Computed values

| formula | space group | case | method | remark | result | expt. |
|---|---|---|---|---|---|---|
| SiHOCH(CH<sub>3</sub>)<sub>2</sub> adspecies on the Si termination of C54 TiSi<sub>2</sub>(111) | - | - | RPBE//rev-vdW-DF2 | the same calculation in rev-vdW-DF2 missed its lab check | formation energy (against CH4(g), H2O(g), SiH4(g) and H2(g)) 2.01 eV | - |
| LaNiSi | I4<sub>1</sub>md | - | DFT-r2SCAN | - | lattice constant a 4.193 Å; lattice constant c 13.948 Å | a = 4.18, c = 14.078 Å (powder XRD) |
| amorphous Ga2O3 | - | Ga atom (bonded to 5 O; 3.88 Å from the defect) at interstitial H (charge +1; as a hydroxyl; nearest metals Ga at 2.4 Å, Ga at 2.5 Å, Ga at 2.5 Å, Ga at 2.7 Å and Ga at 2.8 Å) | LAK on r2SCAN geometries | such values missed their lab check; a learned potential made the glass | quadrupole coupling C_Q of ⁷¹Ga -19.2 MHz | - |
| amorphous InGaZnO4 of low density (5.53 g/cm³) | - | O atom (bonded to 3 In and 1 Zn; 2.50 Å from the defect) at an O vacancy (charge +2; the missing O was bonded to 3 In; nearest metals In at 2.3 Å, In at 2.4 Å, In at 3.0 Å, Ga at 3.5 Å and In at 3.6 Å) | DFT-r2SCAN | such values missed their lab check; a learned potential made the glass; includes a lasting rearrangement of the glass; the sign means little, as η is near 1 | quadrupole coupling C_Q of ¹⁷O -1.71 MHz; field-gradient asymmetry η 0.95 | - |
| gaseous WO2F2 | - | name: difluorodioxotungsten | binary-encounter-Bethe (BEB) theory on Hartree-Fock orbitals with an ωB97M-V threshold | not checked against measurements; Hartree-Fock's electronic state may differ from DFT's | total electron-impact ionization cross section at 15 eV 0.158 Å²; total electron-impact ionization cross section at 20 eV 1.04 Å²; total electron-impact ionization cross section at 30 eV 3.42 Å²; total electron-impact ionization cross section at 50 eV 5.99 Å²; total electron-impact ionization cross section at 70 eV 7.08 Å²; total electron-impact ionization cross section at 100 eV 7.60 Å² | - |
| cleavage of hydrogen from surface-bound CH<sub>2</sub>NH, with CH<sub>2</sub>N and H both staying adsorbed, on RuAl(100) terminated by aluminum | - | - | r2SCAN+rVV10//rev-vdW-DF2 | the same calculation in rev-vdW-DF2 missed its lab check | activation barrier from the adsorbed reactant 1.73 eV; energy of the transition state relative to the gas-phase reactant 0.04 eV | - |
| TiN/Al<sub>0.67</sub>Sc<sub>0.33</sub>N/TiN stack in short circuit ((0001)-oriented wurtzite film, Ti-terminated (111) electrodes) | - | 8 cation planes thick, ordered alloy with zigzag chains of the rarer cation, at +1% biaxial strain, rock-salt TiN strained to fit the film, abrupt single-domain model | PBEsol on r2SCAN+rVV10 geometries | the same calculation in r2SCAN+rVV10 missed its lab check; includes any change in the interface's bonding | change in the electron barrier on polarization switching (pointing away from the electrode minus toward it) -0.94 eV | - |
| the gas-phase dissociative ionization e⁻ + SbO2Br → SbOBr⁺ + O + 2 e⁻ | - | - | ωB97M-V//ωB97X-D3(BJ) | not checked against measurements; unsure, as CCSD(T) disagrees | thermochemical threshold energy at 0 K 11.81 eV | - |
| the reaction SiC* → C* + Si* on Ru(10-15) | - | - | RPBE//rev-vdW-DF2 | - | activation barrier from the adsorbed reactant 0.16 eV | - |
| isolated neutral Zn–Au atom pair | - | lowest electronic state found, relative to the separate atoms | scalar-relativistic r2SCAN | not checked against measurements | interaction energy (0.35 Å apart) 8248.3 eV; interaction energy (0.4 Å apart) 5627.5 eV; interaction energy (0.45 Å apart) 3971.0 eV; interaction energy (0.5 Å apart) 2855.0 eV; interaction energy (0.6 Å apart) 1499.6 eV; interaction energy (0.7 Å apart) 827.1 eV | - |
| gas-phase formation of GaH(C<sub>2</sub>H<sub>5</sub>)<sub>2</sub> and CH<sub>3</sub>CH<sub>2</sub>SiH<sub>2</sub>SiH<sub>3</sub> from Ga(C<sub>2</sub>H<sub>5</sub>)<sub>3</sub> and Si<sub>2</sub>H<sub>6</sub> via ligand exchange | - | - | transition-state theory with Eckart tunneling on PW6B95-D3(BJ)//ωB97X-D3(BJ) | not checked against measurements | log10 of the rate constant in cm³ molecule⁻¹ s⁻¹ (100 °C, high-pressure limit) -28.8; log10 of the rate constant in cm³ molecule⁻¹ s⁻¹ (200 °C, high-pressure limit) -25.9; log10 of the rate constant in cm³ molecule⁻¹ s⁻¹ (300 °C, high-pressure limit) -24.0; log10 of the rate constant in cm³ molecule⁻¹ s⁻¹ (400 °C, high-pressure limit) -22.7 | - |
| the gas-phase reaction SiH3(CH2tBu) → SiH3 + CH2tBu | - | - | a collision-limit estimate on PBE0-D3(BJ) | not checked against measurements | log10 of an upper bound on the high-pressure rate constant in s⁻¹ (200 °C) -18.3; log10 of an upper bound on the high-pressure rate constant in s⁻¹ (300 °C) -11.7; log10 of an upper bound on the high-pressure rate constant in s⁻¹ (400 °C) -7.1 | - |
| a stack of Si3N4 on GaN(1-100) | - | interface 2 | DFT-HSE06 | one small model of the interface; this method missed its lab check | valence band offset (VBM of GaN less that of amorphous Si3N4) -1.02 eV; conduction band offset (CBM of amorphous Si3N4 less that of GaN) 2.25 eV | - |
| gas-phase conversion of Al(CH<sub>3</sub>)<sub>2</sub>Cl to Al(SiHCl<sub>2</sub>)(CH<sub>3</sub>)<sub>2</sub> via silylation by SiH<sub>2</sub>Cl<sub>2</sub> with release of HCl | - | - | ωB97X-D3(BJ) | - | reaction entropy at 298 K and 1 bar 1.5 J/(mol K); zero-point contribution to the reaction enthalpy -6.9 kJ/mol | - |
| interstitial nitrogen in the (101)[010] symmetrical tilt boundary of θ-phase CuAl<sub>2</sub> | - | 1.08 solute atoms per nm² | PBEsol + Landauer transport | the same calculation in r2SCAN missed its lab check on pure metals' clean boundaries; a lower structure of the clean boundary exists; may not be converged | specific resistance added to the clean boundary's 0.034 fΩ m²; specific resistance 0.672 fΩ m²; mean electron reflection probability 40.5 %; Landauer conductance per area 0.6022 ×10¹⁵ S/m² | - |
| V_O with added H near the a-Al<sub>2</sub>O<sub>3</sub>/a-InGa<sub>3</sub>Zn<sub>2</sub>O<sub>8</sub> interface | - | 0.4 Å into the amorphous Al2O3 from interface 2 | DFT-HSE06 | one site in one model; includes a wider rearrangement of the stack; not checked against measurements | binding energy (positive if bound) relative to a free H atom (charge +1 before and after) 4.03 eV | - |
| polar orthorhombic (Pca21) HfO2 with Sc on 6.25% of the cation sites and compensating vacancies on 1.56% of the O sites | - | stress-free, one quasi-random Hf30Sc2O63 cell, single domain, axis 1 the long one and 3 along the polarization as counted from fluorite | DFT-PBEsol | not checked against measurements | elastic constant C44 85 GPa; elastic constant C55 85 GPa; elastic constant C66 121 GPa | - |
| Mo(110) with one threefold-site O atom per two top-layer Mo atoms (2×1 periodicity) | - | C atom (in C2H6N; bonded to 3 H and N; one of 2 alike) of the adsorbed product of the step Ti(NMe2)4 → Ti(NMe2)3* + NMe2*, coverage 0.89 per nm² | RPBE ΔSCF on r2SCAN+rVV10 geometries | its lab check passed, but had no case like this; the product may have lower forms | core-level C 1s binding energy (from the Fermi level, calibrated to one measured line) 285.23 eV | - |
| reaction Sc(Me-amd)* → Sc(CH3NC(CH3)NCH2)* + H* on Al/Sc-terminated Al3Sc(111) | - | Me-amd: N,N'-dimethylacetamidinate | RPBE//rev-vdW-DF2 | this method puts whole depositions too far uphill | reaction energy (each species adsorbed separately) 0.46 eV | - |
| elementary step CH<sub>3</sub>C* → CH<sub>2</sub>C* + H* on the Ni-terminated (100) surface of δ-Ni<sub>2</sub>Si (axes b < a < c) | - | - | harmonic transition-state theory on RPBE//rev-vdW-DF2 | - | log10 of the forward rate constant in s⁻¹ (200 °C) 8.6; log10 of the forward rate constant in s⁻¹ (300 °C) 9.4; log10 of the forward rate constant in s⁻¹ (400 °C) 10.0; log10 of the backward rate constant in s⁻¹ (300 °C, per site at unit coverages) 8.6 | - |
| amorphous 1:2:1 indium-gallium-zinc oxide | - | O atom (bonded to 3 Ga at 1.84 to 2.02 Å), defect-free, quenched sample 1 | LAK on r2SCAN geometries | such values missed their lab check; a learned potential made the glass; the sign means little, as η is near 1 | quadrupole coupling C_Q of ¹⁷O 3.21 MHz | - |
| am-In<sub>2</sub>O<sub>3</sub> | - | O atom (neighbours In at 2.11 Å (which has 5 O), In at 2.26 Å (5 O), In at 2.26 Å (5 O), In at 2.62 Å (6 O); 2.75 Å from the defect) at an O vacancy (charge 0; the missing O was bonded to 3 In; nearest metals In at 1.5 Å, In at 2.0 Å, In at 2.3 Å, In at 3.4 Å and In at 3.6 Å), 1 eV broadening, energy scale calibrated to ZnO's measured peak | LAK with a full core hole on r2SCAN geometries | not checked against measurements; a learned potential made the glass; it may ionize in a larger cell | peak cross-section of the O K-edge absorption (1st of 4 peaks) 0.86 Mb; peak cross-section of the O K-edge absorption (2nd of 4 peaks) 0.95 Mb; peak cross-section of the O K-edge absorption (3rd of 4 peaks) 0.69 Mb; peak cross-section of the O K-edge absorption (4th of 4 peaks) 0.34 Mb | - |
| reaction of HCl with Ga(OH)<sub>2</sub>(PH<sub>2</sub>)(H<sub>2</sub>O) in water to give PH<sub>3</sub> and GaCl(OH)<sub>2</sub>(H<sub>2</sub>O) | - | undissociated molecules at 1 mol/L in pure water, no explicit solvent | LC-ωPBE-D3(BJ)/SMD//B3LYP-D4 | checked against only a few measurements | Gibbs energy of reaction at 25 °C -80.5 kJ/mol | - |
| BH<sub>3</sub> adsorbed on OH-terminated amorphous HfO<sub>2</sub> (6.7 OH nm⁻²) | - | coverage 0.84 per nm², intact | r2SCAN+rVV10 | one small patch, and a learned potential made the glass | shortest bond from adsorbate H to surface Hf 2.23 Å; shortest bond from adsorbate B to surface O 1.51 Å; largest change in B-H bond length on adsorption 0.055 Å | - |